Within PBE+D3(BJ), Ti2S3Se (space group P3m1) is found to have a volume of 19.2 Å³ per atom.
Within GGA-PBE, CoCu (space group P-6m2) is found to have a volume of 11.5 Å³ per atom.
RuCo2NiSi8 (space group P2/m) (ε_biax = -3.6% in the (100) plane) was studied in GGA-PBE, where its volume equals 13.2 Å³ per atom.
In experiments on TiCo3 (Pm-3m), the volume is 11.38 Å³/atom (diffraction). L12 TiCo3 (space group Pm-3m) was studied in GGA-PBEsol, where its volume equals 11.2 Å³ per atom.
Within DFT-LDA, BaCaZr2O6 (space group P4/mmm) is found to have a volume of 13.9 Å³ per atom.
Measurements on CdTe (F-43m) find a volume of 34.01 Å³/atom (diffraction). rock-salt CdTe (space group Fm-3m) was studied in GGA-PBEsol, where its volume equals 27.1 Å³ per atom.
Within GGA-PBE, SnAs2S4 (space group Pnma) is found to have a volume of 23.5 Å³ per atom.
Ti4MoCN4 (space group Imm2) was studied in GFN1-xTB (tight binding), where its volume equals 9.3 Å³ per atom.
As measured, GeF2 (P212121) has a volume of 16.73 Å³/atom (diffraction). Within GGA-PBEsol, GeF2 (space group Fm-3m) is found to have a volume of 13.4 Å³ per atom.
Ta2NbGe6 (space group C222) (+2% biaxial strain in the (010) plane) was studied in PET-OMat-S (machine-learned potential), where its volume equals 16.9 Å³ per atom.
In experiments on AgInO2 (R-3m), the volume is 14.63 Å³/atom (diffraction). delafossite AgInO2 (space group R-3m) was studied in PBE+D4, where its volume equals 15.1 Å³ per atom.
PtNi3GeSi3 (space group Pm) was studied in GGA-PBEsol, where its volume equals 12.9 Å³ per atom.
In the lab, Sc5Sn3 (P63/mcm) shows a volume of 22.85 Å³/atom (diffraction). Within GGA-PBEsol, Sc5Sn3 (space group P63/mcm) is found to have a volume of 22.6 Å³ per atom.
Experimentally, PbGa2O4 (Ama2) has a volume of 15.07 Å³/atom (diffraction). Within GGA-PBE, PbGa2O4 (space group Ama2) is found to have a volume of 15.9 Å³ per atom.
InCrO3 (space group R3c) (ε_biax = +1% in the (11-20) plane) was studied in PET-OMat-S (machine-learned potential), where its volume equals 11.7 Å³ per atom.
Within r²SCAN, ZrTaGe2 (space group P4/mmm) is found to have a volume of 19.0 Å³ per atom.
Within SevenNet-l3i5 (machine-learned potential), Sc4InN5 (space group C2/m) (ε_biax = +2% in the (001) plane) is found to have a volume of 12.1 Å³ per atom.
Within MACE-MPA-0 (machine-learned potential), In3B3P5As (space group P3m1) (+2% uniaxial strain along [0001]) is found to have a volume of 18.9 Å³ per atom.
Experiment gives CaC2 (P-1) a volume of 16.32 Å³/atom (diffraction). Within DFT-LDA, CaC2-I (space group I4/mmm) is found to have a volume of 14.8 Å³ per atom.
Within GGA-PBEsol, AgHP2O6 (space group R32) is found to have a volume of 8.0 Å³ per atom.
Within PET-MAD-S 1.6 (machine-learned potential), ZrTi2Hf2N5 (space group R3m) is found to have a volume of 10.9 Å³ per atom.
Within SevenNet-0 (machine-learned potential), Gd2TiN3 (space group Immm) (ε_biax = +2% in the (100) plane) is found to have a volume of 13.6 Å³ per atom.
Within MACE-MPA-0+D3(BJ) (machine-learned potential), ZrS3 (space group P2_1/m) (ε_biax = +1% in the (001) plane) is found to have a volume of 21.0 Å³ per atom.
Cu3Au-type PtCu3 was studied in MACE-MPA-0 (machine-learned potential), where its volume equals 13.0 Å³ per atom.
NiGe2 (space group Cmce) was studied in SevenNet-0 (machine-learned potential), where its volume equals 15.3 Å³ per atom.
Within MACE-MPA-0 (machine-learned potential), CrNb2N3 (space group I4/mmm) (remark: not the ground state) is found to have a volume of 10.5 Å³ per atom.
Within GGA-PBEsol, Cd3SSeTe (space group P3m1) is found to have a volume of 29.0 Å³ per atom.
Experimentally, MgZn2 (P63/mmc) has a volume of 16.23 Å³/atom (diffraction). C15 MgZn2 (space group Fd-3m) (started as Fd-3m) was studied in MACE-MPA-0 (machine-learned potential), where its volume equals 16.6 Å³ per atom.
Experiment gives unstrained Cu2O (Pn-3m) a volume of 12.96 Å³/atom (diffraction). Within GGA-PBE, cuprite (Cu2O) (under uniaxial strain of +1.5% in the [001] direction) is found to have a volume of 13.5 Å³ per atom.
Within SevenNet-l3i5 (machine-learned potential), InScZnO4 (space group R3m) (+2% biaxial strain in the (0001) plane) is found to have a volume of 13.4 Å³ per atom.
Sn7Si3 (space group Imm2) (-1% biaxial strain in the (001) plane) was studied in GGA-PBEsol, where its volume equals 23.8 Å³ per atom.
Ge2Si3O10 (space group C2) (ε_biax = +1% in the (001) plane) was studied in MACE-MPA-0 (machine-learned potential), where its volume equals 22.6 Å³ per atom.